At the GGA-PBE level, Ga4AlP5 in Imm2, No. 44 ((010)-plane biaxial strain: -1%) shows a lattice constant a of 3.855 Å, a lattice constant b of 19.57 Å, a lattice constant c of 5.448 Å, a density of 3.723 g/cm³, a mean distance to the nearest neighbour of 2.367 Å and a shortest distance from Al to its first shell of neighbours of 2.363 Å.
At the HSE level, Cs2AgInBr3Cl3 in Fmm2 shows a calculated band gap of 1.61 eV.
At the GW (G0W0@PBEsol) level, Zn2SSe in P3m1, No. 156 (at p = 3 GPa) shows a calculated band gap of 2.44 eV.
At the PET-MAD-S 1.6 (machine-learned potential) level, ZrSiCSn in P3m1, No. 156 (remark: without LO-TO splitting) shows a top optical phonon of 852 cm⁻¹.
At the GGA-PBEsol level, ZnSeO3 in Pbca, No. 61 (uniaxial [100] strain of +2.25%, laterally clamped) shows a mean distance to the nearest neighbour of 1.779 Å, a shortest distance from Se to its first shell of neighbours of 1.715 Å and a longest distance from Se to its first shell of neighbours of 1.754 Å.
At the r²SCAN level, Sb4S3Se3 in Pm (-0.5% uniaxial strain along [010]) shows a calculated smallest direct gap of 1.235 eV. Experiment gives Sb4S3Se3 (alloy, Pnma) a band gap of 1.33 eV (nanostructure, optical absorption).
At the GGA-PBE level, a 2D sheet of LaOBiS2 (biaxial in-plane strain ε = -0.8%) shows an electron affinity of 4.31 eV.
At the DFT-LDA level, GaAlSb2 in R3m, No. 160 ((0001)-plane biaxial strain: -3%) shows a volume of 26.8 Å³ per atom.
At the GGA-PBEsol level, Zr3NbO8 in Pmmm, No. 47 (remark: doubtful) shows a density of states within about 0.4 eV of the Fermi level of 0.324 states/eV per atom.
At the rev-vdW-DF2 level, MnNiP2S6 in C2, No. 5 ((001)-plane biaxial strain: +2.4%) shows a net moment of 0.30 μB per atom.
According to GGA-PBE, rock-salt LaP in Fm-3m, No. 225 has a bulk modulus of 73 GPa. As measured, LaP (Fm-3m) has a bulk modulus of 67 GPa.
At the EAM (force field) level, FeNi2 in I4/mmm (on the lattice of PtNi2) shows a lowest optical phonon at the zone centre (negative if imaginary) of 164.1 cm⁻¹.
At the GW (G0W0@PBE) level, rock-salt LiBr in Fm-3m shows a calculated band gap of 7.39 eV. In the lab, it shows a band gap of 7.95 eV (NaCl structure).
At the GGA-PBE level, InGaPAs in R3m, No. 160 ((0001)-plane biaxial strain: -0.5%) shows a lattice constant a of 4.120 Å, a lattice constant c of 20.33 Å, a density of 4.841 g/cm³, a mean distance to the nearest neighbour of 2.456 Å, a shortest distance from Ga to its first shell of neighbours of 2.381 Å and a longest distance from Ga to its first shell of neighbours of 2.514 Å.
At the WC level, CuZnS2 in C2/m, No. 12 shows a volume of 16.1 Å³ per atom.
According to SevenNet-0 (machine-learned potential), PtPdGeSi in Pmc21, No. 26 has a volume of 16.0 Å³ per atom.
According to r²SCAN, HfZrO4 in Pc (+0.5% uniaxial strain along [100]) has a calculated smallest direct gap of 4.385 eV.
At the vdW-DF level, a 2D sheet of IrO2 (biaxial in-plane strain ε = +1%) shows a work function of 6.81 eV.
According to PBE+D3(BJ), Sn2SSe3 in P3m1 (+1% biaxial strain in the (0001) plane) has an energy relative to the unstrained cell of 1.795 meV/atom and a mean in-plane stress, positive in tension of 1.139 GPa.
According to GGA-PBE, Pb2GaSbO6 in P4/mmm has a shear modulus (Hill average) of 72.30 GPa, a Young's modulus (Hill average) of 185.9 GPa, an elastic constant C11 of 266.6 GPa, an elastic constant C12 of 93.96 GPa and an elastic constant C13 of 92.65 GPa.
At the PET-OMat-S+D3(BJ) (machine-learned potential) level, WMoSe4 in P-6m2 (+1.5% biaxial strain in the (0001) plane) shows a lowest optical phonon at the zone centre (negative if imaginary) of 23.72 cm⁻¹.
According to GGA-PBE, IrPtAl2 in P4/mmm (+3% biaxial strain in the (001) plane) has a density of states within about 0.2 eV of the Fermi level of 0.300 states/eV per atom, an energy relative to the unstrained cell of 13.77 meV/atom and a mean in-plane stress, positive in tension of 4.184 GPa.
According to SevenNet-l3i5 (machine-learned potential), NbTiN2 in P-6, No. 174 has an energy of formation of -1.25 eV per atom.
At the GGA-PBEsol level, MnFe2Ni9 in P-3m1, No. 164 ((0001)-plane biaxial strain: -3%) shows a net moment of 1.15 μB per atom.
At the r²SCAN level, Li2MgPb in Fm-3m, No. 225 (remark: without LO-TO splitting) shows a top optical phonon of 322 cm⁻¹.
According to GGA-PBEsol, rock-salt CsH in Fm-3m, No. 225 has a volume of 30.5 Å³ per atom. Experimentally, it has a volume of 32.40 Å³/atom (diffraction).
According to MACE-MPA-0 (machine-learned potential), Fe2Ni2N in P4/mmm, No. 123 ((001)-plane biaxial strain: +1.2%) has an energy relative to the unstrained cell of 2.099 meV/atom and a mean in-plane stress, positive in tension of 2.679 GPa.
At the PET-OMat-S (machine-learned potential) level, tetragonal SrTiO3 in I4/mcm, No. 140 ((001)-plane biaxial strain: -3.6%) shows an energy relative to the unstrained cell of 31.57 meV/atom and a mean in-plane stress, positive in tension of -11.88 GPa.
According to r2SCAN+SOC, a 2D sheet of MoSSe has an energy of formation of -0.86 eV per atom.
At the PW91 level, PbCdS2 in P3m1, No. 156 shows a hole mass (harmonic mean over directions) of 0.792 m_e.
At the GFN1-xTB (tight binding) level, WSSe in P3m1, No. 156 (uniaxial [11-20] strain of +1.5%, laterally clamped) shows a hole mass (harmonic mean over directions) of 0.798 m_e, an energy relative to the unstrained cell of 2.315 meV/atom and a uniaxial stress, positive in tension of 2.718 GPa.
At the r²SCAN level, CaPbHf2O6 in P4/mmm, No. 123 (remark: doubtful) shows a hole mass (harmonic mean over directions) of 1.833 m_e.